First-principles data

wurtzite AlP in P6₃mc, #186 by HSE → computed VBM–CBM gap 2.68 eV; vs experiment: AlP (F-43m): band gap 2.45 eV (300 K, indirect)
MnTeS2 in R-3m, +2% biaxial strain in the (0001) plane by LDA → atomic volume 19.1 A^3/atom
beryllium zinc lead arsenide BeZnPb₂As₄ in Fmm2, #42 by GGA-PBEsol → density of states N(E) averaged over approximately EF ± 0.4 eV 0.137 states/eV per atom
yttrium scandium indium nitride Y₆ScInN₈ in P2/m, #10 by PET-OMAD-S (machine-learned potential) → formation energy per atom -1.63 eV/atom
magnesium lanthanum sulfide MgLa₃S in Pmmm, #47 by SevenNet-0 (machine-learned potential) (remark: doubtful: it relaxed to a cell whose proportions differ from the given one's by over 8%; without LO-TO splitting) → highest optical phonon frequency at Γ 244 1/cm
Ti-Ru-Co-Cu compound Ti₃RuCoCu in I4/mmm, #139, biaxially strained by -0.75% in the (001) plane by PET-OMat-S (machine-learned potential) → atomic volume 14.1 A^3/atom
vanadium niobium germanide VNbGe₂ in P6̄m2, #187, under 5 GPa by LDA → density of states N(E) averaged over approximately EF ± 0.2 eV 1.054 states/eV per atom, mean carrier speed at the Fermi energy 2.328 10⁵ m/s, spin polarisation of the electronic states near the Fermi level 50.52 %, largest atomic spin magnetic moment 1.480 μB
BaSrGa4 in P2/m by r²SCAN → atomic volume 27.3 A^3/atom
rubidium palladium hydride Rb₂PdH₆ in Fm3̄m, #225, (001) plane strained biaxially by +1%, remaining dimensions unchanged by HSE (remark: doubtful) → directionally averaged hole effective mass (harmonic mean) 4.254 m_e
ZnSb2 in P-3m1 by GGA-PBEsol → atomic volume 23.9 A^3/atom
LuGa2Al2 in I4/mmm by r2SCAN-L → atomic volume 18.3 A^3/atom
C15 W₂Hf by GGA-PBEsol → atomic volume 17.9 A^3/atom; vs experiment: volume 18.23 Å³/atom (diffraction)
magnesium mercury cadmium selenide Mg₂HgCdSe₄ in P3m1, #156 by HSE → calculated density 5.064 g/cm^3, mean nearest-neighbour distance 2.604 Å, a-axis lattice constant 4.294 Å, lattice parameter c 13.91 Å, ⟨dNN⟩ (Se site, 4-fold coordination) 2.624 Å
magnesium gallium fluoride MgGaF₅ in C2/c, #15 by GGA-PBEsol → electron band mass 0.55 m_e
SrMoO3 in Imma, +1.5% uniaxial strain along [001] by GGA-PBEsol → atomic volume 12.4 A^3/atom
VNb5Sn2 in P-4m2 by r²SCAN → calculated density 8.630 g/cm^3, mean nearest-neighbour distance 2.681 Å, a-axis lattice constant 5.245 Å, lattice parameter c 5.267 Å, average distance from the Nb site to its first coordination shell 3.040 Å
zinc mercury sulfide ZnHg₂S₃ in Cc, #9 by r²SCAN → electron band mass 0.07 m_e
Sc-Co-Ga compound Sc₂Co₉Ga in P4/mmm, #123 by HSE (remark: doubtful: it includes the strain energy of another functional's geometry) → formation energy per atom -0.19 eV/atom
zirconium antimonide Zr₅Sb in Cmmm, #65 by HSE (remark: doubtful: it includes the strain energy of another functional's geometry) → formation energy per atom -0.30 eV/atom
tungsten molybdenum chromium nitride W₂Mo₂CrN₅ in P6̄m2, #187, P3m1 chemical order, 18% hetero-pairs by PET-OMat-S (machine-learned potential) → atomic volume 9.9 A^3/atom
Li-Ti-Co-Sn compound LiTiCoSn in F4̄3m, #216 by PET-OMat-S (machine-learned potential) → atomic volume 14.3 A^3/atom
C₂₀H₈Cl₄N₂ in P2₁/c, #14 by r²SCAN → computed VBM–CBM gap 0.49 eV
scandium gallium vanadium oxide ScGaV₂O₈ in P1̄, #2 by PET-OMAD-S (machine-learned potential) → B0 127 GPa
cobalt boride Co₂B in I4/mcm, #140, [110] axis strained by +1%, remaining dimensions unchanged by SOGGA11 → density of states N(E) averaged over approximately EF ± 0.2 eV 1.165 states/eV per atom, spin polarisation of the electronic states near the Fermi level -52.43 %, largest atomic spin magnetic moment 1.051 μB, strain-induced change in total energy 0.924 meV per atom, tension-positive uniaxial stress 3.444 GPa; vs experiment: unstrained Co2B (tetragonal I4/mcm): ordered moment 0.76 μB (for Co, magnetization)